First-principles data

Within PBEsol, rocksalt OZn (remark: without LO-TO splitting) is found to have a highest-frequency Γ mode without LO–TO splitting of 236 cm⁻¹. In experiments on OZn (P63mc), the highest zone-centre phonon is 551.7 cm⁻¹ (single crystal, 10 K, inelastic neutron scattering).